Calculations on SrPbBr (space group R-3m) with SevenNet-l3i5 (machine-learned potential) yield a mean atomic volume of 35.4 Å³ per atom. With PET-MAD-S 1.6 (machine-learned potential), we obtain for ScAgCuGa (space group F-43m) a mean atomic volume of 16.1 Å³ per atom. Calculations on LaAuCuSn2 (space group P4/nmm) with DFT (PBEsol) yield a mean atomic volume of 22.1 Å³ per atom. With PBEsol+D3(BJ), we obtain for SrAsH (space group R3m) a mean atomic volume of 20.4 Å³ per atom. Calculations on TiNiPt2Ga2 (space group Amm2) with r2SCAN meta-GGA yield a mean atomic volume of 14.2 Å³ per atom. With TM, we obtain for NbAsP (space group P2/c) (2 + 2 superlattice) a mean atomic volume of 16.7 Å³ per atom. Calculations on Sr2Ca2NiCo3 (space group Pm) (2 + 2 superlattice) with MACE-MPA-0 (machine-learned potential) yield a mean atomic volume of 24.6 Å³ per atom. With MACE-MPA-0 (machine-learned potential), we obtain for ReMoB2 (space group I-4m2) (1 + 1 superlattice) a mean atomic volume of 10.2 Å³ per atom. In experiments on CdTe (F-43m), the volume is 34.01 Å³/atom (diffraction). Calculations on rock-salt CdTe with PET-OMat-S (machine-learned potential) yield a mean atomic volume of 28.9 Å³ per atom. With MACE-MPA-0 (machine-learned potential), we obtain for TiCoNiAl2 (space group Pm) (1 + 1 superlattice) a mean atomic volume of 13.3 Å³ per atom. Calculations on HfTiW4N2 (space group P4mm) (1 + 1 superlattice) with DFT (PBEsol) yield a mean atomic volume of 13.2 Å³ per atom. Calculations on HgInGaS4 (space group I-4) (1 + 1 superlattice) with PET-OMat-S (machine-learned potential) yield a mean atomic volume of 25.7 Å³ per atom.